DFT results

| Crystal | Symmetry | Case | Method | Remark | Result | measured |
|---|---|---|---|---|---|---|
| FeNbS2Se2 | P-6m2 | - | optB86b-vdW | - | atomic volume 19 A^3/atom | - |
| ordered Si0.5Sn0.5 | Pm-3m | - | RPBE | - | electronic density of states near the Fermi level (within about 0.2 eV) 0.551 states/eV per atom; ⟨vF⟩ 13.19 10⁵ m/s | - |
| rhombohedral chromium(III) chloride | - | - | r²SCAN | - | computed minimum direct band gap 2.662 eV | optical gap 1.76 eV (single crystal, low-temperature absorbance) |
| GaPO4 | I-4 | +2.4% uniaxial strain along [110] | HSE06@PBE | - | computed bandgap energy 6.8 eV | unstrained GaPO4 (P3121): band gap 7.1 eV |
| corundum-type Mg4O9Ta2 | - | (11-20) biaxial strain, ε = +3% | PBEsol | - | E_strain 15.49 meV per atom; mean biaxial stress (tension positive) 7.783 GPa | - |
| Co3O6PdPt2 | C2/m | (001) biaxial strain, ε = +1.2% | PBEsol | - | maximum first-shell bond length around platinum 1.980 Å; ε⊥ (normal to the (001) plane) -0.631 % | - |
| Hf2N5Ti2Zr | Imm2 | - | LDA | - | atomic volume 11 A^3/atom | - |
| C6La | P63/mmc | - | MACE-MPA-0 (machine-learned potential) | - | C44 3.09 GPa | - |
| trirutile Cr2O6Te | - | - | PBE+U | - | heat of formation -2.0 eV/atom | - |
| Au2InSb2Sn | R3m | -1.5% uniaxial strain parallel to [0001] | PET-OMAD-S (machine-learned potential) | - | E_strain 0.952 meV per atom; tension-positive uniaxial stress -0.436 GPa | - |
| Hf2S6Zr | R-3 | +2% biaxial strain in (0001), no Poisson relaxation | PBE+D3(BJ) | - | lowest ω_opt(Γ) (< 0 if imaginary) 54.96 cm⁻¹ | - |
| ClGa2Sb | P-6m2 | - | rev-vdW-DF2 | - | atomic volume 28 A^3/atom | - |
| Al3As2Sb | P3m1 | in the Ga3As2Sb lattice | PBEsol | - | average nearest-neighbour interatomic distance 2.481 Å; ⟨d⟩ from the Al site to its 4 NNs 2.521 Å | - |
| C2SiZr | R3m | - | PBEsol | without LO-TO splitting | top zone-centre optical mode 765 cm⁻¹ | - |
| CdLaLiP2 | Pmmm | pressure: 5 GPa | vdW-DF-C09 | - | electronic density of states near the Fermi level (within about 0.2 eV) 0.209 states/eV per atom | - |
| beta-FeB | Pnma | -1.6% biaxial strain in the (001) plane | PET-OMat-S (machine-learned potential) | - | atomic volume 8 A^3/atom | unstrained FeB (Pnma): volume 8.23 Å³/atom (300 K, diffraction) |